First-principles data

Within r²SCAN+D3(BJ)-ATM, a two-dimensional (2D) nanosheet of GaInTe2 (#186) (3 layers thick) is found to have a hole mass (harmonic mean over directions) of 1.324 m_e.
Within r²SCAN, the (001) surface of AgCuSn (I4/mmm) (12.6 Å film) is found to have a density of states within about 0.2 eV of the Fermi level of 0.308 states/eV per atom.
Within PBE+D3(BJ), a two-dimensional (2D) nanosheet of WTa2S6 (#8) (1 layer thick) is found to have a cleavage energy of 0.57 J/m².
Within r²SCAN, AgScGe (#157) is found to have a lattice constant a of 6.882 Å and a lattice constant c of 4.033 Å.
Measurements on ZnSnSb2 (I-42d) find a band gap of 0.4 eV. Within HSE, chalcopyrite-type zinc tin antimonide is found to have a theoretical band gap of 0.50 eV.
Within SevenNet-0 (machine-learned potential), a neutral arsenic vacancy defect (Vac_As) in Al6As2PSb3 (#157) (36-atom supercell, elemental reference states) is found to have a defect formation energy of 2.59 eV.
A neutral S vacancy in Ga4Te3S (P3m1) (32-atom cell) was studied in PBE+D3(BJ), where its mean outward shift of the defect site's first shell of neighbours equals -0.035 Å and its largest shift of a host atom equals 0.075 Å.
Within MACE-MPA-0 (machine-learned potential), Ni3PdGeSi (#11) (remark: without LO-TO splitting) is found to have a top optical phonon of 354 cm⁻¹.